DFT results

With HSE06+D3(BJ), we obtain for β-GaSe (space group P63/mmc) (remark: without LO-TO splitting) an ω_max(Γ) of 319 cm^-1. When it is measured, the highest zone-centre phonon is 306.4 cm⁻¹ (hexagonal layered (beta), single crystal, Raman scattering).
With HSE06 hybrid DFT, we obtain for InAl₅N₄As₂ (space group R3, No. 146) (+2.4% biaxial strain in the (0001) plane, other dimensions held) a computed direct band gap of 2.250 eV.
Calculations on Ca₂C₄N₄SeS₃ (space group P1, No. 1) with MACE-MPA-0+D3(BJ) (machine-learned potential) yield a Debye temperature from elastic constants of 289.5 K.
With MACE-MPA-0 (machine-learned potential), we obtain for Pd₃PtAg₂S₆ (space group P3̄m1, No. 164) an elastic tensor component C11 of 94.25 GPa, an elastic tensor component C12 of 44.14 GPa, an elastic tensor component C13 of 33.76 GPa, an elastic tensor component C33 of 55.22 GPa, an elastic tensor component C44 of -5.07 GPa and an ω_max(Γ) of the simulation cell of 328.8 cm^-1.
With r2SCAN+SOC, we obtain for Hf3ScTi4As4 (space group I4mm) an E_f of -1.04 eV per atom.
Calculations on HfZrGe₂As₂ (space group P4mm, No. 99) with optB88-vdW yield a density of states within about 0.2 eV of the Fermi energy of 0.382 states/eV per atom.
Calculations on Hf₄ZrTiSn₂ (space group I4/mmm, No. 139) with PET-OMat-S (machine-learned potential) yield a volume per atom of 21.3 A^3/atom.
Calculations on spinel CdIn₂O₄ with sX-LDA yield a computed E_g of 2.34 eV.
Calculations on LuCuGa (space group P6₃/mmc, No. 194) with r2SCAN+SOC yield a density of states within about 0.2 eV of the Fermi energy of 0.448 states/eV per atom.
With GW (G₀W₀@r2SCAN), we obtain for BaSr3H6Br2 (space group Cm) a computed E_g of 4.03 eV.
With GGA-PBEsol, we obtain for Na2LiO3 (space group Cm) a volume per atom of 12.6 A^3/atom.
Calculations on ordered VW₀.₅Mo₀.₅ (space group Fm3̄m, No. 225) (at 3 GPa) with GGA-PBEsol yield a volume per atom of 13.9 A^3/atom.
Calculations on MgAl2ZrO6 (space group P-3m1) with GGA-PBEsol (remark: without LO-TO splitting) yield an ω_max(Γ) of 929 cm^-1.
With HSE06 hybrid DFT, we obtain for AlB2-type CaSi2 (space group P6/mmm) (at 5 GPa) (remark: without LO-TO splitting) an ω_max(Γ) of 478 cm^-1. In the lab, CaSi2 (layered Zintl phase, R-3m) at ambient pressure shows a highest zone-centre phonon of 415 cm⁻¹ (powder, Raman spectroscopy).
Calculations on AgGaTe2 (space group R3m) with PET-OMat-S (machine-learned potential) yield a lowest zone-center optical phonon frequency (negative if imaginary) of 28.64 cm^-1.
Calculations on Mo₂GaC (space group R3m, No. 160) with HSE06 hybrid DFT yield an E_f of -0.15 eV per atom.